B2AsSb (R3m), under uniaxial strain of +3% in the [0001] direction by PET-OMat-S+D3(BJ) (machine-learned potential) → volume 16.1 Å³ per atom
PbS (P63/mmc) by r²SCAN+SOC → volume 26.7 Å³ per atom [experiment: PbS (Fm-3m): volume = 25.98 Å³/atom (200 K, diffraction)]
CsCl-type RbBr by LAK → volume 34.9 Å³ per atom [experiment: RbBr (Fm-3m): volume = 40.65 Å³/atom (diffraction)]
B1 NaBr, (111)-plane biaxial strain: +1% by DFT (r2SCAN) → volume 26.4 Å³ per atom [experiment: unstrained NaBr (Fm-3m): volume = 26.65 Å³/atom (305 K, diffraction)]
C15 LaAl2 by PET-OMAD-S (machine-learned potential) → volume 21.6 Å³ per atom
ordered Zr0.25Ti0.75N (Pm-3m) by DFT-PBE → volume 10.4 Å³ per atom
ScAgS2 (P3m1) by DFT (r2SCAN) → volume 20.9 Å³ per atom
niobium vanadium ruthenium carbide (NbVRuC) (P-6m2) by DFT-PBEsol → volume 12.3 Å³ per atom
mercury telluride (HgTe) (F-43m) by optB88-vdW → volume 37.7 Å³ per atom [experiment: volume = 33.85 Å³/atom (diffraction)]
L21 HfAu2In by DFT (LDA) → volume 18.3 Å³ per atom [experiment: volume = 17.28 Å³/atom (diffraction)]
WSiC2 (P-4m2) by DFT (r2SCAN) → volume 11.7 Å³ per atom
magnesium telluride (MgTe) (Cmc2_1) by DFT-PBEsol → volume 33.4 Å³ per atom [experiment: MgTe (P63mc): volume = 32.42 Å³/atom (diffraction)]
molybdenum ruthenium nitride (MoRuN) (P4/nmm) by PET-OMat-S (machine-learned potential) → volume 11.6 Å³ per atom
HgZn2SSe2 (I-4m2) by PET-OMAD-S (machine-learned potential) → volume 23.2 Å³ per atom
AlB3N4 (P-43m) by PET-OMat-S (machine-learned potential) → volume 7.1 Å³ per atom
fluorite CaF2 by PET-MAD-S 1.6+D3(BJ) (machine-learned potential) → volume 13.4 Å³ per atom [experiment: volume = 13.59 Å³/atom (298 K, diffraction)]
iridium antimonide (Ir2Sb) (Fm-3m) by DFT-PBE → volume 18.6 Å³ per atom
hafnium vanadium tungsten carbide (HfVWC2) (R3m) by DFT (r2SCAN) → volume 12.0 Å³ per atom
LiPt (P-6m2) by DFT-PBEsol → volume 13.5 Å³ per atom [experiment: volume = 13.62 Å³/atom (diffraction)]
cadmium zinc sulfide (CdZn2S3) (I-4m2) by PET-OMat-S (machine-learned potential) → volume 22.0 Å³ per atom
ZB GaAs, (001)-plane biaxial strain: -3% by DFT-PBE → volume 23.0 Å³ per atom [experiment: unstrained GaAs (F-43m): volume = 22.59 Å³/atom (diffraction)]
TiAg2In intermetallic (Fm-3m) by PET-OMAD-S (machine-learned potential) → volume 17.5 Å³ per atom
lead silver sulfide (PbAg2S2) (P-3m1) by DFT-PBEsol → volume 21.3 Å³ per atom
diamond cubic Sn, (001)-plane biaxial strain: -1% by DFT-PBE → volume 36.9 Å³ per atom [experiment: unstrained Sn (Fd-3m): volume = 34.19 Å³/atom (diffraction)]